Calculated properties

Compound, Space group, System, Method, Cell volume per atom [A^3/atom], experiment
Ti2AgZnGa2, P-6m2, at 12 GPa, OFR2, 14.3, -
L10 CoPt, "P4/mmm, No. 123", +1% uniaxial strain along [001], TM, 13.1, unstrained CoPt (P4/mmm): volume = 13.34 Å³/atom (diffraction)
SiGe, "Pmma, No. 51", -, r²SCAN, 21.3, -
gallium(II) sulfide, "R3̄m, No. 166", -, r2SCAN+D3(BJ), 21.5, GaS (P63/mmc): volume = 21.57 Å³/atom (diffraction)
BaBi₂ZrO₆, "R3̄, No. 148", at 3 GPa, WC, 16.7, -
Ga3AlP2As2, Cmm2, -, PBEsol, 21.4, -
SrAgO2, P4/mmm, -, r²SCAN, 14.8, -
Cs2RbKF4, P2/m, -, PBEsol, 23.3, -
orthorhombic copper zinc silicon sulfide, -, -1.5% biaxial strain in the (001) plane, r²SCAN, 17.5, "unstrained Cu2ZnSiS4 (Pmn21): volume = 18.26 Å³/atom (296 K, diffraction)"
lithium hafnium chloride, "R3̄, No. 148", -, SevenNet-l3i5+D3(BJ) (machine-learned potential), 22.0, -
K₂ZnSe₂, "Ibam, No. 72", -, PBEsol, 28.7, -
ZrSi₂N₄, "R3m, No. 160", -, r²SCAN, 10.5, -